DFT results

Crystal & Space group & Case & Method & Result & lab value \\
\hline
TiAlSi & Pm & - & AM05 & density of states within about 0.4 eV of the Fermi level 0.482 states/eV per atom & - \\
orthorhombic magnesium silicon nitride & Pna2₁, no. 33 & (100) facet, 13.2 Å film & GGA-PBEsol & ionization potential 4.86 eV & - \\
orthorhombic hafnium titanate & P2₁2₁2, no. 18 & (010) facet, 10.1 Å film & r²SCAN & electron affinity 3.81 eV & - \\
monoclinic Ga₂Al₃P₅ & Cm, no. 8 & Zn on the Ga site, 1 in 6 & PET-MAD-S 1.6 (machine-learned potential) & substitution energy 0.68 eV & - \\
tetragonal diiron boride & I4/mcm, no. 140 & (101) facet, 6.4 Å film & optB86b-vdW & work function 4.54 eV & Fe2B (I4/mcm): work function 3.3 eV \\
rutile magnesium fluoride & P4₂/mnm, no. 136 & - & GGA-PBE & volume 11.3 Å³ per atom & volume 10.87 Å³/atom (diffraction) \\
antifluorite Mg2Sn & Fm-3m & (111) surface, 3.9 Å film & PET-OMat-S (machine-learned potential) & surface energy 0.47 J/m² & - \\
monoclinic B₃N₂P & Cm, no. 8 & (010) facet, 6.7 Å film & GGA-PBE & ionization potential 5.67 eV & - \\
monoclinic Ru₃IrO₈ & P2/m, no. 10 & - & r²SCAN & density of states within about 0.4 eV of the Fermi level 0.511 states/eV per atom & - \\
trigonal NbMoN₂ & P3̄m1, no. 164 & W on the Mo site, 1 in 8 & GGA-PBEsol & lattice constant a 2.931 Å; lattice constant c 10.93 Å; mean distance from the doped site to its 6 nearest neighbours 2.127 Å; change in volume per atom 0.159 % & - \\
monoclinic Ta₂Nb₂SSe₇ & Cm, no. 8 & freestanding sheet, 1 layer & GGA-PBEsol & density of states within about 0.2 eV of the Fermi level 0.568 states/eV per atom & - \\
orthorhombic PtNiGe₂ & Pmn2₁, no. 31 & (100) facet, 7.2 Å film & PET-OMAD-S (machine-learned potential) & surface energy 1.47 J/m² & - \\